First-principles data

formula & space group & case & theory & remark & result & lab value \\
\hline
NaSn$_2$I$_5$ & Pbam & - & HSE06+D3 & - & formation enthalpy -0.72 eV/atom & - \\
RbSi$_{11}$P$_3$ & P2/m & - & r2SCAN+rVV10 & - & V/N 22.1 Å³ per atom & - \\
Mg$_6$AsPN$_2$ & Imm2 & - & HSE & - & computed electronic band gap 2.36 eV & - \\
Ta11CrGe24 & C222 & - & r²SCAN & - & formation enthalpy -0.16 eV/atom & - \\
TaRe$_3$N$_6$ & P6$_3$/mcm & - & r²SCAN & - & bulk modulus B 263 GPa & - \\
Ba$_2$MgS$_3$ & Pnma & - & HSEsol & - & computed smallest direct gap 3.08 eV; computed energy gap including spin-orbit interaction 3.05 eV; ρ$_{calc}$ 4.09 g cm⁻³; decomposition energy (negative if stable) 3 meV/atom & - \\
NiPtP4 & Pna21 & - & r²SCAN & - & magnetization M 0.00 μB/atom & - \\
RbH$_6$Si$_{12}$C$_{12}$O$_3$I & P2$_1$/m & - & r²SCAN & - & computed electronic band gap 3.14 eV & - \\
AgZn$_6$AlTe$_2$S$_6$ & Cm & - & HSE & - & computed energy gap including spin-orbit interaction 2.28 eV & - \\
Pd$_3$Cu & I4/mmm & - & r²SCAN & - & ρ$_{calc}$ 11.22 g cm⁻³; decomposition energy (negative if stable) 5 meV/atom; cohesive energy per atom 4.10 eV/atom; electronic DOS g(E$_F$) 1.04 per eV per atom & - \\
Bi$_3$GeVMoO$_{12}$ (310) & Cc & - & r²SCAN & - & specific surface energy 0.51 J/m2 & - \\
Ni$_3$InSnS$_2$ & P2/m & - & r²SCAN & - & V/N 16.1 Å³ per atom & - \\
Ca$_4$Al$_6$O$_{12}$(O$_2$) & Fmm2 & (100) surface plane & r²SCAN & may be polar & specific surface energy 1.54 J/m2 & - \\
Ba3W2O9 & R-3c & - & r²SCAN & - & V/N 14.9 Å³ per atom & volume = 14.77 Å³/atom (diffraction) \\
W$_8$ReAl$_2$Si$_6$ & I4mm & - & r²SCAN & - & elastic shear modulus 165 GPa; Young modulus 404 GPa & - \\
AuInO$_2$ & R$\bar{3}$m & - & HSE & - & computed smallest direct gap 2.47 eV; computed energy gap including spin-orbit interaction 0.95 eV & - \\
tungstia & P6$_3$cm & - & r2SCAN+U & - & V/N 15.1 Å³ per atom & WO3 (P21/c): volume = 13.22 Å³/atom (diffraction) \\
Ho$_2$Cu$_3$ScO$_6$ & P6$_3$/mcm & - & HSE & 4f levels left out & computed electronic band gap 3.84 eV & - \\
Ag7MnO12 & F-43m & (110) surface, no spin & r²SCAN & - & specific surface energy 0.67 J/m2 & - \\
MoFe$_6$Sb$_4$ & I4mm & - & r²SCAN & - & bulk modulus B 76 GPa & - \\
NaTaN$_2$ & Pmmn & - & r2SCAN+rVV10 & - & magnetization M 0.00 μB/atom & - \\
Ti$_5$N$_6$H$_2$ & R$\bar{3}$m & - & r²SCAN & - & magnetization M 0.00 μB/atom & - \\
Pt$_3$Te$_8$ (11$\bar{2}$0) & R$\bar{3}$ & another termination & r²SCAN & - & specific surface energy 0.29 J/m2 & - \\
Ba$_{11}$Sb$_4$Te$_5$ & Cc & neutral point defect $\mathrm{Vac_{Te}}$ & r2SCAN+rVV10 & - & change in net magnetic moment per vacancy 0.00 Bohr magnetons & - \\
SrMn4S5 & R-3m & - & r2SCAN+rVV10 & - & CB to CB+1 separation ΔE at the CBM k-point 0.56 eV; minimum VB1–VB2 splitting over states near the VBM 0.00 eV; hole effective mass in the lightest direction 0.54 m0; m$_h$* along the heaviest direction 1.50 m0; magnitude of the exchange splitting of the valence band edge 0.00 eV; energy separation between the highest and second-highest valence bands at the VBM k-point 0.00 eV & - \\
Ti$_2$TaP$_6$TeO$_{24}$ & R3 & start: r²SCAN & GW (G₀W₀@r2SCAN) & - & computed electronic band gap 3.65 eV & - \\
Zr$_4$Ta$_9$CuC$_{11}$ & P1 & non-spin-polarized & r²SCAN & - & ρ$_{calc}$ 11.70 g cm⁻³; cohesive energy per atom 7.99 eV/atom; electronic DOS g(E$_F$) 0.268 per eV per atom & - \\
EuZr6WO16 & P1 & - & r²SCAN & - & ρ$_{calc}$ 6.49 g cm⁻³; decomposition energy (negative if stable) 73 meV/atom; cohesive energy per atom 7.19 eV/atom & - \\
Hf$_{2}$MgCaO$_{6}$ & Pmc2$_{1}$, No. 26 & - & r²SCAN & - & elastic shear modulus 85 GPa; Young modulus 218 GPa & - \\
Rb$_2$MgAlGe$_2$ & Pmma & - & r²SCAN & - & magnetization M 0.05 μB/atom & - \\
ScNb$_3$C$_3$ & I4$_1$32 & neutral point defect $\mathrm{Vac_{C}}$ & r²SCAN & - & change in net magnetic moment per vacancy 0.00 Bohr magnetons & - \\
lanthanum trialuminide (150) & Cmcm & - & r²SCAN & - & specific surface energy 1.04 J/m2 & - \\